Computed values

PET-OMat-S (machine-learned potential) run on PdOsSb [F-43m, no. 216] finished: isotropic aggregate VP = 4.328 km/s, shear sound speed (polycrystalline) = 1.888 km/s, Debye temperature ΘD from the average sound velocity = 237.7 K
HSE06 hybrid DFT run on HgCd4Te5 [R3m, no. 160], P = 8 GPa finished: theoretical minimum direct energy gap = 1.416 eV; vs experiment: HgCd4Te5 (alloy, F-43m) at ambient pressure: band gap = 1.05 eV (300 K, optical transmission)